DFT results

crystal  symmetry  system  functional  remark  result  measured
FeInGaSe<sub>4</sub>  I-4, No. 82  -  DFT-PBEsol  -  volume 24.9 Å³ per atom  -
Sc6Zn5Si  Cmmm  -  DFT (LDA)  doubtful: it includes the strain energy of another functional's geometry  energy of formation -0.47 eV per atom  -
CsBeBr<sub>3</sub>  Cmc2<sub>1</sub>, No. 36  -  TM  doubtful: it includes the strain energy of another functional's geometry  energy of formation -1.56 eV per atom  -
La<sub>2</sub>PdGa  P4/mmm, No. 123  -  PBEsol+DMFT  -  largest lasting moment of a d shell in the paramagnet 0.013 μB; largest instantaneous moment of a d shell 0.739 μB; mass enhancement of the quasiparticles 1.005  -
In<sub>2</sub>GaAs<sub>2</sub>Sb  Pmm2, No. 25  neutral As monovacancy (site 1 of 4), vs. pure elements, 24 atoms/cell  DFT-PBEsol  -  defect formation energy 2.22 eV  -
InGeTe<sub>3</sub>  P-31m, No. 162  freestanding sheet, 4 layers thick  HSE12  -  calculated smallest direct gap 1.382 eV  -
Sc<sub>3</sub>Ru<sub>2</sub>Pt  P4/mmm, No. 123  -  DFT-HSE06  -  density of states within about 0.2 eV of the Fermi level 0.364 states/eV per atom  -
BaZnSeS  P2/m, No. 10  -  DFT (LDA)  -  mean electron mass 0.31 electron masses  -
CaTl<sub>3</sub> (311) surface  Pm-3m, No. 221  d<sub>slab</sub> = 8.6 Å  DFT-PBEsol  -  work function 3.30 eV  -
HfFeNi<sub>4</sub>  R3m, No. 160  -  DFT-PBEsol  -  energy of formation -0.28 eV per atom  -
orthorhombic CuGeO<sub>3</sub>  -  B atom occupying a Ge lattice site, 1 out of 8  N12  not the ground state  net spin moment of the cell 7 μB; largest spin moment on one atom 0.536 μB  -
BaCu2SnSe4  Ama2  -  DFT-PBEsol  -  calculated widest gap near the Fermi level 0.468 eV; calculated gap between filled and empty levels 0.468 eV  optical gap 1.72 eV (roughly, at an unstated temperature)